Computed values

* Mo$_{3}$CoPt$_{2}$Si$_{3}$ (#156): GGA-PBE formation energy -0.17 eV per atom
* NbMoS$_{4}$, isolated sheet: LDA formation energy -1.16 eV per atom
* YNbO$_{4}$ (#13), started as Pc: SevenNet-0 (machine-learned potential) formation energy -3.13 eV per atom
* In$_{3}$As$_{2}$Sb (#119): MS2 formation energy -0.17 eV per atom
* c-TiS$_{2}$: GGA-PBEsol formation energy -1.34 eV per atom; vs experiment: TiS2 (P-3m1): formation enthalpy = -407 kJ/mol (powder, thermochemical tables of Kubaschewski et al.)
* In$_{4}$AlAsSb$_{4}$ (#99): GGA-PBEsol formation energy 0.09 eV per atom
* zinc-blende SiC: WC formation energy -0.26 eV per atom; vs experiment: formation enthalpy = -65.3 kJ/mol (β, cubic, 298 K)
* TaWMo2P4 (Amm2): PET-OMat-S (machine-learned potential) formation energy -0.66 eV per atom
* 2H-WTe2 (P63/mmc): LDA formation energy -0.12 eV per atom; vs experiment: WTe2 (Pmn21): formation enthalpy = -38 kJ/mol, or -0.131 eV/atom (single crystal, 298.15 K, fluorine combustion calorimetry)
* ZrSSe (#156): PBE+D3(BJ) formation energy -1.51 eV per atom
* ordered Sn$_{0.5}$Ge$_{0.25}$Si$_{0.25}$ (#156): PBE+SOC formation energy 0.10 eV per atom
* ordered Hf$_{1.5}$Ti$_{0.5}$N (#38): GGA-PBEsol formation energy -1.41 eV per atom
* PtNi2 (Immm): PET-OMat-S (machine-learned potential) formation energy -0.08 eV per atom
* HfSSe (#156): PBE+D3(BJ) formation energy -1.52 eV per atom
* Sc3In3GaN7 (R3m): GGA-PBEsol formation energy -0.83 eV per atom
* Al$_{3}$As$_{2}$Sb (#156): PET-OMat-S (machine-learned potential) formation energy -0.34 eV per atom